DFT results

crystal, space group, case, experimental value, theory, remark, result
Li7Si2, C2/m, -, -, DFT (PBE), -, total magnetic moment per atom 0.00 Bohr magnetons per atom
LuZrRhZn, P4/nmm, -, -, DFT (r2SCAN), -, bulk modulus B_0 111 GPa
Si3H3(NH2)NCl5, P1, -, -, r²SCAN+D4, -, V/N 19.8 A^3/atom
cubic NbSI, "F4̄3m, No. 216", -, -, r²SCAN+rVV10, the magnetic order is undecided, maximum atomic magnetic moment μ_max 0.39 μB; magnetic polarization J 0.08 T; energy change from FM to the most stable non-FM ordering 0.0 meV per magnetic atom
cubic CdFeSc₄O₈, "F4̄3m, No. 216", -, -, r²SCAN+U, -, V/N 12.6 A^3/atom
Ce3Al4Si6, P-3m1, -, -, DFT (r2SCAN), -, heat of formation -0.49 eV per atom
orthorhombic LiEuF₃, "Pnma, No. 62", -, -, r²SCAN+rVV10, -, total magnetic moment per atom 1.40 Bohr magnetons per atom
tetragonal Cs₃Fe₄(PO₄)₄, "P4̄, No. 81", -, -, DFT (r2SCAN), -, V/N 18.3 A^3/atom
tetragonal Rb₂FeBr₅, "I4mm, No. 107", -, -, r²SCAN+rVV10, -, total magnetic moment per atom 0.00 Bohr magnetons per atom
tetragonal SrHfN₂, "P4/nmm, No. 129", -, -, DFT (r2SCAN), -, V/N 16.7 A^3/atom
orthorhombic NaMnVO₄, "Cmcm, No. 63", -, -, r²SCAN+U, -, D_calc 3.68 g/cm³; energy relative to the most stable decomposition products -11 meV atom⁻¹
ZrNBr, R-3m, -, ZrNBr (Pmmn): volume 21.37 Å³/atom (diffraction), r²SCAN+rVV10, -, V/N 18.7 A^3/atom
orthorhombic CsMn₂SnAs₃, "Pmm2, No. 25", -, -, r²SCAN+rVV10, -, heat of formation -0.39 eV per atom
tetragonal MgP₂H₄, "I4̄m2, No. 119", -, -, "G0W0 from r²SCAN, before the exciton", -, "theoretical QP gap E_g (G₀W₀, no e–h interaction) 5.61 eV"
monoclinic K₂PbS₃, "Cc, No. 9", NM calculation, -, r²SCAN+rVV10, -, shear modulus G 7 GPa; Young's modulus 19 GPa
monoclinic BaBi₂, "P2₁/m, No. 11", -, -, r²SCAN+rVV10, -, D_calc 8.22 g/cm³; energy relative to the most stable decomposition products -19 meV atom⁻¹; E_coh 3.26 eV per atom; DOS at the Fermi level 0.12 per eV per atom
triclinic NiV₃S₆, "P1̄, No. 2", NM calculation, -, DFT (r2SCAN), -, heat of formation -0.94 eV per atom
cubic HfCo₃B, "Pm3̄m, No. 221", -, -, DFT (r2SCAN), -, maximum atomic magnetic moment μ_max 0.70 μB; magnetic polarization J 0.00 T; magnitude of the spin polarisation P at the Fermi energy 0.0 %; energy change from FM to the most stable non-FM ordering -59 meV per magnetic atom
tetragonal Au₂Be, "I4/mmm, No. 139", -, -, DFT (r2SCAN), -, shear modulus G 30 GPa; Young's modulus 85 GPa
tetragonal CoFeCrS₄, "P4₁22, No. 91", -, -, DFT (r2SCAN), -, heat of formation -0.70 eV per atom
hexagonal CsCdAs, "P6̄m2, No. 187", -, -, HSEsol, -, theoretical energy gap 0.45 eV
GdPd6Bi, Fm-3m, -, -, DFT (PBE), -, maximum atomic magnetic moment μ_max 6.94 μB; magnetic polarization J 0.58 T; magnitude of the spin polarisation P at the Fermi energy 8 %; energy change from FM to the most stable non-FM ordering 2 meV per magnetic atom
trigonal LuBe₂C₂, "P3̄m1, No. 164", -, -, DFT (r2SCAN), -, total magnetic moment per atom 0.00 Bohr magnetons per atom
monoclinic Gd₂ZnS₄, "P2₁, No. 4", -, -, DFT (PBE), -, total magnetic moment per atom 0.00 Bohr magnetons per atom
palmierite-type Ba₃Nb₂O₈, -, -, volume 17.29 Å³/atom (diffraction), hybrid DFT (HSE06), -, V/N 17.5 A^3/atom
Dy4MoAl7, F-43m, -, -, DFT (r2SCAN), -, D_calc 6.46 g/cm³; energy relative to the most stable decomposition products 45 meV atom⁻¹; DOS at the Fermi level 0.62 per eV per atom
orthorhombic PdI₅Cl, "Ima2, No. 46", -, -, DFT (PBE), -, D_calc 1.45 g/cm³; E_coh 1.82 eV per atom
triclinic Cs₃NiO₂(O₂)₂, "P1̄, No. 2", -, -, r²SCAN+U, -, V/N 24.2 A^3/atom
HfTiCo6Be2B2, P6/mmm, no spin, -, DFT (r2SCAN), -, theoretical energy gap 0.00 eV
SrOs3Ir3As4, P-6m2, -, -, DFT (PBE), -, V/N 16.2 A^3/atom
orthorhombic CoFeSiO₄, "Imma, No. 74", -, -, r²SCAN+U, -, total magnetic moment per atom 0.00 Bohr magnetons per atom
monoclinic Sc₂CuSi₂, "C2/m, No. 12", -, -, DFT (r2SCAN), -, V/N 16.5 A^3/atom